First-principles data

| formula | symmetry | case | method | volume [Å³/atom] | experimental value |
|---|---|---|---|---|---|
| S2Sc3Se2 | C2/m, no. 12 | - | HSE06 | 21.1 | - |
| CuRuY | Imma, no. 74 | ε_biax = +1% in the (001) plane | PBEsol | 16.7 | - |
| BaF6Si | Fm-3m, no. 225 | ε_biax = +4.5% in the (001) plane | r²SCAN | 21.3 | unstrained BaF6Si (R-3m): volume 13.08 Å³/atom (diffraction) |
| BaCu2Si | Pmmn | - | HSE06 | 21.5 | - |
| AlNi2Ti | P63/mmc, no. 194 | - | OFR2 | 12.9 | - |
| CaZn2Cu4 | I4/mmm | - | PET-OMAD-S (machine-learned potential) | 14.2 | - |
| Ti2GaN | R3m | - | MS-B86bl | 13.0 | - |
| AgAuBaGa2 | Imm2, no. 44 | - | LDA | 21.9 | - |
| Cl6Li2Ti | R-3, no. 148 | - | SevenNet-l3i5+D3(BJ) (machine-learned potential) | 20.6 | - |
| H2I4KTl | I422, no. 97 | - | B3LYP | 38.6 | - |
| delafossite YCuO2 | R-3m | - | PBEsol | 15.1 | - |
| Zn2STe | P3m1 | - | HISS | 23.9 | - |
| YHfAu2Ge2 | P-3m1 | - | PBEsol | 19.3 | - |
| Ba3La | Fm-3m, no. 225 | - | PET-OMat-S (machine-learned potential) | 55.1 | - |
| Ti4CoSi | I422 | - | MACE-MPA-0 (machine-learned potential) | 14.9 | - |
| CdF2N2 | C2/m, no. 12 | - | PBEsol+D3(BJ) | 14.5 | - |